Within GGA-PBEsol, MoTiSr3O7 (I4mm) (+1.6% uniaxial deformation along [100]) is found to have a volume of 13.1 Å³ per atom.
zinc germanium arsenide (R3m) was studied in PET-OMAD-S (machine-learned potential), where its volume equals 22.6 Å³ per atom. Experiment gives ZnGeAs2 (I-42d) a volume of 22.40 Å³/atom (diffraction).
GeBiSbS4 (I-4m2) was studied in GGA-PBEsol, where its volume equals 23.1 Å³ per atom.
Within PET-OMat-S (machine-learned potential), CSi7 (Amm2) (-0.5% uniaxial deformation along [010]) is found to have a volume of 17.6 Å³ per atom.
L21 SnCo2Ti (+2% uniaxial deformation along [110]) was studied in GGA-PBEsol, where its volume equals 13.6 Å³ per atom. Experimentally, unstrained SnCo2Ti (Fm-3m) has a volume of 14.02 Å³/atom (diffraction).
Li2Si (R-3m) was studied in MACE-MPA-0 (machine-learned potential), where its volume equals 17.0 Å³ per atom.
Within DFT-LDA, Li4AsI (I4/mmm) is found to have a volume of 21.4 Å³ per atom.
Within rev-vdW-DF2, SnNiS3 (R3m) is found to have a volume of 18.5 Å³ per atom.
NiCo2Fe (Cmmm) (biaxial ε_∥ = -0.5%, (001) plane) was studied in EAM (force field), where its volume equals 11.1 Å³ per atom.
GaAlAs2 (Pmc21) was studied in GFN1-xTB (tight binding), where its volume equals 22.8 Å³ per atom.
Within PET-MAD-S 1.6 (machine-learned potential), Nb3C2 (P63/mmc) is found to have a volume of 13.5 Å³ per atom.
Within GGA-PBEsol, lead zirconate (Pnma) is found to have a volume of 13.9 Å³ per atom. Experimentally, PbZrO3 (Pbam) has a volume of 14.27 Å³/atom (100 K, diffraction).
PtSnS4 (P-3m1) was studied in PBE+D3(BJ), where its volume equals 20.1 Å³ per atom.
NiCoTi2Ge2 (Pmn21) (biaxial ε_∥ = -1.2%, (001) plane) was studied in PET-OMat-S (machine-learned potential), where its volume equals 13.8 Å³ per atom.
Within PET-MAD-S 1.6 (machine-learned potential), W4GeSi7 (Amm2) (at 4 GPa) is found to have a volume of 13.3 Å³ per atom.
Zn4SeTe3 (R3m) (+0.75% uniaxial deformation along [0001]) was studied in GGA-PBE, where its volume equals 28.1 Å³ per atom.